BeGeAs2 (space group P3m1) / GGA-PBEsol (remark: without LO-TO splitting) / highest zone-center phonon: 532 cm⁻¹
zinc tin arsenide (ZnSnAs2) (space group #156) / GGA-PBE (remark: without LO-TO splitting) / highest zone-center phonon: 227 cm⁻¹
Ta-Nb-W compound TaNbW3 (space group #107) / MACE-MPA-0 (machine-learned potential) (remark: without LO-TO splitting) / highest zone-center phonon: 237 cm⁻¹
indium gallium aluminum antimonide (InGaAlSb3) (space group #156) / GGA-PBE (remark: without LO-TO splitting) / highest zone-center phonon: 302 cm⁻¹
Si3C2Ge (space group Imm2) / PET-OMAD-S (machine-learned potential) (remark: without LO-TO splitting) / highest zone-center phonon: 753 cm⁻¹
beryllium yttrium niobium silicide (Be2YNbSi2) (space group #164) / GGA-PBE (remark: without LO-TO splitting) / highest zone-center phonon: 645 cm⁻¹
rubidium potassium scandium hydride (Rb2KScH6) (space group #225) / PET-MAD-S 1.6 (machine-learned potential) (remark: without LO-TO splitting) / highest zone-center phonon: 1497 cm⁻¹
Pd-Au-Cu-Sn compound PdAuCu2Sn2 (space group #107) / PET-OMAD-S (machine-learned potential) (remark: without LO-TO splitting) / highest zone-center phonon: 196 cm⁻¹
osmium platinum oxide (OsPtO4) (space group #65) / GGA-PBE (remark: without LO-TO splitting) / highest zone-center phonon: 710 cm⁻¹
W-Mo compound W2Mo5 (space group #12) / PET-OMAD-S (machine-learned potential) (remark: without LO-TO splitting) / highest zone-center phonon: 243 cm⁻¹
magnesium metasilicate (MgSiO3) (space group #12) / GGA-PBEsol (remark: without LO-TO splitting) / highest zone-center phonon: 1026 cm⁻¹; vs experiment: MgSiO3 (R-3): highest zone-centre phonon = 802 cm⁻¹ (powder, 293 K, Raman spectroscopy)
Mn-Co-Au compound Mn2CoAu (space group #123) / GGA-PBEsol (remark: not the ground state; without LO-TO splitting) / highest zone-center phonon: 278 cm⁻¹
Ag2 Na1 S4 Sb1 (space group #121) / PET-OMAD-S (machine-learned potential) (remark: without LO-TO splitting) / highest zone-center phonon: 350 cm⁻¹
Ba1 Br1 P1 Yb1 (space group #160) / PET-OMat-S (machine-learned potential) (remark: doubtful: it relaxed to a cell whose proportions differ from the given one's by over 8%; without LO-TO splitting) / highest zone-center phonon: 276 cm⁻¹
Co2Ni2Cu (space group Immm) / MACE-MPA-0 (machine-learned potential) (remark: without LO-TO splitting) / highest zone-center phonon: 252 cm⁻¹
ordered AlP0.75As0.25 (space group #160) / MACE-MPA-0 (machine-learned potential) (remark: without LO-TO splitting) / highest zone-center phonon: 446 cm⁻¹